Calculated properties

Q: What does PBEsol+U give for GdAgGa₂Al (space group #119)?
A: The magnetic moment is 1.42 μB per atom.

Task: estimate the DFT-PBEsol result for TaRuCo (space group #194) (uniaxial strain ∥ [0001]: +3%) (remark: without LO-TO splitting).
Answer: highest zone-center phonon 260 cm⁻¹

Task: estimate the MACE-MPA-0 (machine-learned potential) result for Ru3Rh2Ag (space group P3m1).
Answer: bulk modulus 234 GPa

Q: What does r2SCAN+rVV10 give for Y₄LaAl₅ (space group #123)?
A: The volume is 24.0 Å³ per atom.

Task: estimate the DFT-r2SCAN result for W₃VC₂Si₂ (space group #156).
Answer: formation energy -0.09 eV per atom

Task: estimate the DFT-r2SCAN result for K2Al2Se3Te (space group C2).
Answer: lowest optical phonon at the zone centre (negative if imaginary) 42.95 cm⁻¹, mean electronic relative permittivity 4.439 and long-wavelength refractive index (mean over directions) 2.107

Q: What does DFT-PBEsol give for MgCd3O4 (space group P-43m) (-0.75% uniaxial strain along [110])?
A: The computed band gap is 0.40 eV.

Q: What does BEEF-vdW give for Bi₃O₄Br (space group #123)?
A: The volume is 19.1 Å³ per atom.
When Bi3O4Br (Pnna) is measured, the volume is 19.23 Å³/atom (diffraction).